Computed values

EAM (force field) gives hexagonal ZrTa₂ intermetallic in P6₃/mmc, No. 194 an average volume per atom of 20.3 Å³ per atom. HSE06+D3 gives rhombohedral MgCaP₂Se₆ in R3, No. 146 an average volume per atom of 26.0 Å³ per atom. MACE-MPA-0 (machine-learned potential) gives Co3Zn2Ge2 in R-3m an average volume per atom of 13.1 Å³ per atom. PBEsol predicts that Ni3Pt in P63/mmc has an average volume per atom of 11.7 Å³ per atom. PBEsol gives rhombohedral Pt₂Sn₃ intermetallic in R-3c, No. 167 an average volume per atom of 22.6 Å³ per atom. Measurements on Pt2Sn3 (P63/mmc) find a volume of 21.08 Å³/atom (diffraction). PBEsol gives cubic LaYNiCu intermetallic in F-43m, No. 216 an average volume per atom of 20.8 Å³ per atom. PBEsol gives Y2Ag2Mg2Ga in Cm an average volume per atom of 21.3 Å³ per atom. r2SCAN predicts that Zr2WCr3 in R-3m has an average volume per atom of 15.8 Å³ per atom. PET-OMat-S (machine-learned potential) predicts that tetragonal lanthanum iron germanide LaFeGe₃ in I4mm, No. 107 has an average volume per atom of 19.1 Å³ per atom. Experiment gives LaFeGe3 (I4mm) a volume of 19.01 Å³/atom (295 K, diffraction). MACE-MPA-0 (machine-learned potential) predicts that tetragonal ordered Ba₀.₅Ca₀.₅Au in P4/mmm, No. 123 has an average volume per atom of 28.3 Å³ per atom. EAM (force field) predicts that W2Co3Ni3 in R32 has an average volume per atom of 12.6 Å³ per atom. PBEsol gives orthorhombic hafnium ruthenium silicide HfRuSi in Pnma, No. 62 an average volume per atom of 15.5 Å³ per atom. r2SCAN predicts that rhombohedral MnIr₂Al₄ intermetallic in R-3m, No. 166 has an average volume per atom of 14.9 Å³ per atom. PBEsol gives orthorhombic Hf₂Co₄Si₃Ge in Amm2, No. 38 (remark: doubtful: it relaxed to a cell whose proportions differ from the given one's by over 8%) an average volume per atom of 13.2 Å³ per atom. EAM (force field) gives orthorhombic Fe₅Al₃ intermetallic in Cmmm, No. 65 an average volume per atom of 12.9 Å³ per atom. SevenNet-0 (machine-learned potential) gives Sc2AsS in R-3m an average volume per atom of 19.3 Å³ per atom.